Within WC, RhCoAl$_{2}$ in P4/mmm (remark: doubtful: it includes the strain energy of another functional's geometry) is found to have a formation energy per atom of -0.8 eV atom⁻¹.
Within MACE-MPA-0 (machine-learned potential), ordered GaP$_{0.4}$As$_{0.6}$ in Imm2 is found to have a formation energy per atom of -0.4 eV atom⁻¹.
ScTaO$_{4}$ in C2/c was studied in PBE, where its formation energy per atom equals -3.1 eV atom⁻¹.
Within rVV10, BiPd in P6$_{3}$/mmc (remark: doubtful: it includes the strain energy of another functional's geometry) is found to have a formation energy per atom of -0.2 eV atom⁻¹.
Within rev-vdW-DF2, orthorhombic antiperovskite Ca$_{3}$NP (remark: doubtful: it includes the strain energy of another functional's geometry) is found to have a formation energy per atom of -1.2 eV atom⁻¹.
PbGeSi$_{6}$C$_{6}$Sn$_{2}$ in Pm was studied in PET-OMAD-S (machine-learned potential), where its formation energy per atom equals 0.4 eV atom⁻¹.
Within PBE, ordered Ta$_{0.5}$Nb$_{0.5}$Sb in Imm2 (remark: doubtful: it includes the strain energy of another functional's geometry) is found to have a formation energy per atom of 0.0 eV atom⁻¹.
ScGaF$_{6}$ in R-3 was studied in PET-MAD-S 1.6 (machine-learned potential), where its formation energy per atom equals -3.6 eV atom⁻¹.
Within PBE+D3(BJ), vacancy-ordered double perovskite Cs$_{2}$SnI$_{6}$ (remark: doubtful: it includes the strain energy of another functional's geometry) is found to have a formation energy per atom of -1.3 eV atom⁻¹.
HfZrS6 in Pm was studied in PBE (remark: doubtful: it includes the strain energy of another functional's geometry), where its formation energy per atom equals -1.3 eV atom⁻¹.
Within MACE-MPA-0+D3(BJ) (machine-learned potential), CsICl$_{2}$ in R-3m is found to have a formation energy per atom of -1.5 eV atom⁻¹. As measured, it has a formation enthalpy of -511 kJ/mol, or -1.324 eV/atom (powder, reaction calorimetry with aqueous silver nitrate).
Ba$_{2}$ZrSnO$_{6}$ in P4/mmm was studied in PBEsol, where its formation energy per atom equals -2.9 eV atom⁻¹.
Within r2SCAN, TaNb3PN3 in Pm is found to have a formation energy per atom of -1.1 eV atom⁻¹.
Within PET-OMat-S (machine-learned potential), ordered In$_{0.75}$Ga$_{0.25}$Sb in P-43m is found to have a formation energy per atom of -0.1 eV atom⁻¹.
Na2MgSiO4 in Pc was studied in PBE, where its formation energy per atom equals -2.5 eV atom⁻¹.
ordered Ge$_{0.2}$Si$_{0.8}$ in C2 was studied in AM05 (remark: doubtful: it includes the strain energy of another functional's geometry), where its formation energy per atom equals 0.0 eV atom⁻¹.